First-principles data

omeiite (OsAs₂) [Pnnm], +1.5% (010) biaxial strain, out-of-plane dimension fixed by DFT-PBEsol -> mean distance to the nearest neighbour 2.456 Å, shortest distance from Os to its first shell of neighbours 2.456 Å, longest distance from Os to its first shell of neighbours 2.506 Å
LaLuS3 [P21/m] by DFT-PBE -> mean electron mass 0.62 m_e
cubic SnSi₃C₄ [P-43m], under biaxial strain of +0.5% in the (111) plane by MACE-MPA-0 (machine-learned potential) -> energy relative to the unstrained cell 0.765 meV/atom, mean in-plane stress, positive in tension 2.080 GPa
trigonal Al₂BiLaO₆ [P-3m1] by WC -> calculated band gap 2.1 eV
cubic PbSc₃C [Pm-3m] by DFT-r2SCAN -> density of states within about 0.2 eV of the Fermi level 0.500 states/eV per atom, shear modulus (Hill average) 82.38 GPa, Young's modulus (Hill average) 195.0 GPa, elastic constant C11 221.7 GPa, elastic constant C12 43.37 GPa, elastic constant C44 78.13 GPa
hexagonal Cd₃B₂Ge₃C₂ [P-6m2], pressurized to 3 GPa by SevenNet-l3i5 (machine-learned potential) -> volume 15 Å³/atom
tetragonal CdSnPbSe₃ [I4mm] by DFT (LDA) -> density of states within about 0.2 eV of the Fermi level 0.065 states/eV per atom
cubic PdCo [Pm-3m] by DFT (LDA) -> volume 12 Å³/atom
monoclinic HfSeTe [P2/m], +1.2% [100] uniaxial strain by MACE-MPA-0+D3(BJ) (machine-learned potential) -> lowest optical phonon at the zone centre (negative if imaginary) 52.33 cm⁻¹
trigonal PbGeCO [P3m1] by DFT (LDA) -> energy of formation -0.1 eV/atom
monoclinic Ti₃HfO₈ [Cm], under biaxial strain of -2.4% in the (001) plane by WC -> hole mass (harmonic mean over directions) 3.073 m_e
In₃Se₂S, isolated sheet, under an in-plane biaxial strain of +0.5% by PBEsol+D3(BJ) (remark: doubtful) -> electron affinity 4.5 eV
BiSb5Se9, sheet, +0.8% uniaxial strain in its plane, at right angles to a shortest lattice vector by HSE06@PBE -> ionization energy 5.7 eV
tetragonal InAuSi [I4mm] by PET-OMat-S (machine-learned potential) (remark: doubtful: it includes the strain energy of another functional's geometry) -> energy of formation 0.2 eV/atom
CuAu-I ordered GaInAs₂ [P-4m2] by r2SCAN+rVV10 -> bulk modulus 66 GPa
cubic BiCaNa₃Se₄ [P-43m] by DFT-PBEsol (remark: doubtful) -> hole mass (harmonic mean over directions) 1.232 m_e
GaInN2 [C2/m], on the lattice of ScInN2 by DFT-PBE -> mean distance to the nearest neighbour 2.117 Å, mean distance from the Ga site to its 6 nearest neighbours 2.290 Å
orthorhombic HfPbLi₂Se₄ [Pmm2], pressurized to 2 GPa by GLLB-SC (remark: doubtful) -> mean electron mass 0.49 m_e
monoclinic GeSn₂N₄ [P2₁/m], strained +3.6% in shear between [100] and [010] by DFT-PBEsol (remark: without LO-TO splitting) -> top optical phonon 832 cm-1
rutile-type CoF₂, fixed MnF₂ cell by PBEsol+U -> largest spin moment on one atom 2.747 μB; vs experiment: unstrained CoF2 (P42/mnm): ordered moment = 2.57 μB (for Co, at a low temperature)
spinel MnCr2S4 [Fd-3m] by LDA+U (remark: not the ground state) -> net moment 1.6 μB/atom; vs experiment: net moment = 0.176 μB/atom (roughly, in a non-collinear structure of the Yafet–Kittel type, at 1.8 K, by SQUID magnetometry, on a single crystal)
L12 SnPt₃ [Pm-3m] by DFT-r2SCAN -> volume 16 Å³/atom; vs experiment: volume = 16.00 Å³/atom (diffraction)
GeBiSbS₄, isolated sheet by DFT-HSE06 (remark: doubtful) -> electron affinity 6.0 eV
orthorhombic In₃PAsSb [Imm2], under biaxial strain of +1.5% in the (100) plane by DFT-PBE -> longest distance from Sb to its first shell of neighbours 2.844 Å, strain normal to the (100) plane -0.947 %